Calculated properties

Calculations on V substituting for Mo in TaMoS2Se2 in P-6m2 (1 in 4) with rev-vdW-DF2 (remark: doubtful) yield a density of states N(E) averaged over approximately E_F ± 0.4 eV of 0.511 states/eV per atom.
Calculations on the (010) surface of Zn2NCl in Pna21 (10.9 Å film) with GGA-PBEsol yield a ⟨d_NN⟩ of 1.974 Å, a distance between the top and bottom atomic planes of the slab of 9.551 Å and a shortest interatomic distance of 1.810 Å.
With HSE, we obtain for ordered Ga0.5Al0.5As in R3m, #160 a computed E_g of 1.90 eV.
Calculations on Pd substituting for Cu in CuCo2BiO4 in P-1 (1 in 4) with GGA-PBEsol (remark: doubtful) yield a density of states N(E) averaged over approximately E_F ± 0.4 eV of 0.354 states/eV per atom.
Calculations on O(i)^{0} in rock-salt potassium iodide (simulation box of 32 atoms) with LDA yield a computed largest energy gap near the Fermi level of 2.405 eV and a computed HOMO-LUMO energy gap ΔE_HL of 2.405 eV. As measured, undoped KI (Fm-3m) has a band gap of 6.3 eV (direct).
With PBE+D3(BJ), we obtain for a 2D slab of BiGaCS in R3m, #160 (2 monolayers) an energy of cleavage of 0.37 J m⁻².
With MACE-MPA-0 (machine-learned potential), we obtain for C11b niobium disilicide a V/N of 14.7 Å³/atom. In experiments on NbSi2 (P6222), the volume is 14.60 Å³/atom (diffraction).
Calculations on TaW2N3 in P31c, #159 with GGA-PBE yield a length of lattice vector a of 5.030 Å and a c-axis lattice parameter of 5.782 Å.
With r²SCAN, we obtain for the (001) face of LaMnSi2 in Cmcm, #63 (4.0 Å thick) a vacuum work function of 3.39 eV.
With GGA-PBEsol, we obtain for Sc3AlIn2N6 in Cm, #8 a V/N of 11.3 Å³/atom.
With PET-MAD-S 1.6+D3(BJ) (machine-learned potential), we obtain for HfTi2Si3C6 in Cm, #8 a bulk modulus B_0 of 188 GPa.
With GGA-PBE, we obtain for K2NaLiAu4S4 in Imm2 a V/N of 27.5 Å³/atom.
With GGA-PBE, we obtain for the (100) face of Al2Cu in C2/m, #12 (6.7 Å thick) a density of states N(E) averaged over approximately E_F ± 0.2 eV of 0.505 states/eV per atom.
With HSE06@PBE, we obtain for the (10-10) surface of 2H-SiC in P63mc (13.4 Å film, hydrogen-capped) an E_vac − E_CBM of 1.91 eV.
Calculations on the (11-20) surface of In2PSb in P3m1 (6.6 Å film) with GGA-PBEsol yield a computed E_g of 0.64 eV.
Calculations on the (001) face of ordered Hf0.5Ti0.5O2 in C2/m, #12 (13.1 Å thick) with r²SCAN yield a computed E_g of 3.61 eV. Measurements on Hf0.5Ti0.5O2 (orthorhombic, Pbcn) find an optical gap of 3.42 eV (nanostructure, nanocrystalline sputtered film, allowed indirect transition, optical transmission).
Calculations on the (001) face of titania-B (12.7 Å thick) with SevenNet-l3i5 (machine-learned potential) yield a surface formation energy of 0.43 J m⁻². Experiment gives TiO2 (rutile, P42/mnm) a mean surface energy of 2.2 J/m² (surface enthalpy).
Calculations on LuSc5Ta2O14 in C2, #5 with WC (remark: doubtful) yield an electron band mass of 2.07 m0.
With GGA-PBEsol, we obtain for Ga4PAsSb2 in Cm, #8 a transverse elastic wave velocity in the polycrystal of 2.687 km s⁻¹ and a θ_D from the mean sound velocity of 304.8 K.
With PBE+D3, we obtain for Hg2Ga2Se3Te in P3m1, #156 a density of states N(E) averaged over approximately E_F ± 0.4 eV of 0.430 states/eV per atom.
With PET-OMat-S (machine-learned potential), we obtain for Zn3Al2S6 in R3 a formation energy of -0.93 eV atom⁻¹.
Calculations on the (100) face of InGaAl3As5 in Imm2, #44 (6.1 Å thick) with PBEsol+D3(BJ) (remark: doubtful: it includes the strain energy of another functional's geometry) yield a surface formation energy of 1.05 J m⁻².
Calculations on ordered CaTe0.25Se0.75 in Pm-3m, #221 with GGA-PBEsol yield a crystal density of 4.044 g/cm3, a ⟨d_NN⟩ of 2.998 Å, a length of lattice vector a of 5.995 Å, an average distance between Te and its 6 nearest neighbours of 2.998 Å and an average distance between Se and its 6 nearest neighbours of 2.998 Å.
Calculations on Mg2Si2As3P in C2, #5 with PET-OMat-S (machine-learned potential) yield a formation energy of -0.33 eV atom⁻¹.
Calculations on the (110) face of α′-CoFe (4.0 Å thick) with PET-OMat-S (machine-learned potential) yield a surface formation energy of 2.28 J m⁻².
Calculations on a 2D slab of GaTeCl in Pnnm, #58 (3 monolayers) with HSE06+D3(BJ)-ATM yield an E_vac − E_CBM of 3.98 eV.
Calculations on the (10-10) face of barium dichloride in P-62m, #189 (6.9 Å thick) with GGA-PBE yield a computed E_g of 5.32 eV.
Calculations on the (11-20) face of yttrium monoaluminate in R-3c, #167 (8.0 Å thick) with GGA-PBE yield an IP of 6.37 eV.
With GGA-PBEsol, we obtain for the (110) face of MnCoPdNi in Pmm2, #25 (6.4 Å thick) a vacuum work function of 4.86 eV.
With GGA-PBEsol, we obtain for the (001) surface of MoFe2B4 in Immm (12.5 Å film) a total magnetic moment per atom of 0.32 μB per atom.
With GGA-PBE, we obtain for B2 CoAl in Pm-3m a density of states N(E) averaged over approximately E_F ± 0.4 eV of 0.422 states/eV per atom.
Calculations on the (010) face of ZrGa2-type TiAl2 (6.1 Å thick) with GGA-PBEsol (remark: doubtful: it includes the strain energy of another functional's geometry) yield a surface formation energy of 1.76 J m⁻².